DFT results

| compound | space group | system | method | remark | result | experiment |
|---|---|---|---|---|---|---|
| hexagonal LiCuPb | P6_3/mmc, hexagonal | (11-20) facet, 9.3 Å film | DFT (PBE) | - | surface energy 0.63 J m-2 | - |
| tetragonal WGeSi | I4mm, tetragonal | (110) facet, 9.2 Å film | DFT-LDA | - | density of electronic states g(E) within roughly 0.2 eV on either side of the Fermi level 0.598 states/eV per atom | - |
| Ti2TaNbRu8Al4 | I4/mmm | - | DFT (PBEsol) | doubtful | density of electronic states g(E) within roughly 0.4 eV on either side of the Fermi level 0.466 states/eV per atom | - |
| β-Zr2N2S | - | neutral missing Zr atom, 40-atom cell, from the pure elements | DFT (PBE) | doubtful: it includes the strain energy of another functional's geometry | E_form 10.99 eV | - |
| hexagonal close-packed zinc | - | (0001) facet, 9.9 Å film | DFT (PBE) | - | work function 4.21 eV | work function = 4.4 eV (single crystal, (0001) face, photoemission) |
| IrAl | P3m1 | Si substituting for Al (site 2 of 4), under -3% of biaxial strain in the (0001) plane, 1 in 16 | TPSS | doubtful: it includes the strain energy of another functional's geometry | substitution energy E_sub 0.49 eV | - |
| tetragonal BaSr3Al2Nb2O12 | I4mm, tetragonal | - | DFT (PBEsol) | doubtful | hole eff. mass (directional harmonic avg.) 1.420 m_0 | - |
| orthorhombic ordered Sn0.25Si0.25Ge0.5 | Pmn2_1, orthorhombic | - | r2SCAN meta-GGA | - | density of electronic states g(E) within roughly 0.4 eV on either side of the Fermi level 0.027 states/eV per atom | - |
| trigonal Pb3SSeTe | P3m1, trigonal | - | r2SCAN meta-GGA | - | computed band gap 0.59 eV | - |
| triclinic Ge7Si5 | P1, triclinic | neutral missing Ge atom (next to 2 Ge and 2 Si), 36-atom cell, Ge-rich | DFT (PBEsol) | - | E_form 3.01 eV | - |
| BaAgO2 | - | (001) film, about 9 Å thick (on the ordered crystal's own axes), with K for the outermost Ba | PBE+D3(BJ) | - | work function 4.90 eV | - |
| AlCl3 | C2/m | sheet, 4 layers | r2SCAN+D3(BJ) | - | CBM depth below vacuum 2.20 eV | - |
| tetragonal HfGe2TiO8 | I-4, tetragonal | - | HSE06 hybrid DFT | - | computed band gap 4.32 eV | - |
| rhombohedral Al3Ni2 | R-3m, rhombohedral | (10-11) facet, 7.1 Å film | PET-OMat-S (machine-learned potential) | - | surface energy 1.41 J m-2 | - |
| rhombohedral In4NP2As | R3m, rhombohedral | (11-20) facet, 8.2 Å film | DFT (PBE) | - | VBM depth below vacuum 5.17 eV | - |
| tetragonal Fe2CoNi | I4/mmm, tetragonal | - | SevenNet-l3i5 (machine-learned potential) | - | cell volume per atom 10.9 Å³ per atom | - |